{"formula": "Ge1 O6 Ti2", "sg": "No. 21", "xc": "HSE06 hybrid DFT", "calculated bandgap [eV]": 5.4}
{"formula": "anatase-type iridium oxide (110)", "case": "t_film = 6.8 Å", "xc": "GGA-PBEsol", "calculated bandgap [eV]": 0.0, "observed": "bulk IrO2 (rutile, P42/mnm): band gap 0 eV (metallic, no gap)"}
{"formula": "Cl6 Cr1 Ti1", "sg": "No. 146", "case": "two-dimensional crystal, layer number N = 1", "xc": "DFT-LDA", "calculated bandgap [eV]": 0.0}
{"formula": "Hf1 O4 Sn1 (100)", "sg": "No. 65", "case": "t_film = 6.7 Å", "xc": "GGA-PBE", "calculated bandgap [eV]": 1.6}
{"formula": "chromium sulfide bromide", "sg": "No. 59", "case": "two-dimensional crystal, number of layers: 2", "xc": "DFT-LDA", "calculated bandgap [eV]": 0.1, "observed": "CrSBr (Pmmn): optical gap 1.33 eV (film, 2 layers, 4 K, micro-photoluminescence)"}
{"formula": "beta-stannous fluoride", "xc": "HSEsol", "calculated bandgap [eV]": 4.1}
{"formula": "Al1 As1 Ga2 Sb2", "sg": "No. 8", "xc": "revPBE", "remark": "doubtful: so small a gap may close between the k-points", "calculated bandgap [eV]": 0.1}
{"formula": "Si4 Ta1 Zr1", "sg": "No. 22", "xc": "GGA-PBEsol", "calculated bandgap [eV]": 0.0}
{"formula": "antimony selenide", "sg": "No. 62", "case": "two-dimensional crystal, number of layers: 3", "xc": "HSE06@PBE", "calculated bandgap [eV]": 1.2, "observed": "bulk Sb2Se3 (orthorhombic, Pnma): band gap 1.2 eV (0 K, approximate)"}
{"formula": "TiSiO4", "sg": "Imm2", "case": "(110) surface, 4.9 Å film", "xc": "HSE06 hybrid DFT", "calculated bandgap [eV]": 1.7}
{"formula": "palladium", "case": "(10-10)-oriented slab, thickness ~9 Å, Co replacing the outermost Pd atoms", "xc": "GGA-PBE", "calculated bandgap [eV]": 0.0}
{"formula": "Ag4 Al3 In1 Te8", "sg": "No. 5", "xc": "HSE06@PBE", "calculated bandgap [eV]": 1.6}
{"formula": "beta-gallium oxide (100)", "sg": "No. 12", "case": "t_film = 11.9 Å", "xc": "HSE06@PBE", "calculated bandgap [eV]": 4.0, "observed": "bulk Ga2O3 (β, C2/m): optical gap 4.7 eV (single crystal, (100) face, UV transmission)"}
{"formula": "breithauptite (nickel antimonide)", "case": "(10-10) surface, t_film = 3.4 Å", "xc": "DFT-LDA", "calculated bandgap [eV]": 0.0}
{"formula": "P4 Sr3 (010)", "sg": "No. 43", "case": "t_film = 8.6 Å", "xc": "PBE0@PBE", "calculated bandgap [eV]": 2.4}
{"formula": "Al1 Co1 Cu1 (110)", "sg": "No. 216", "case": "t_film = 7.8 Å", "xc": "GGA-PBEsol", "calculated bandgap [eV]": 0.0}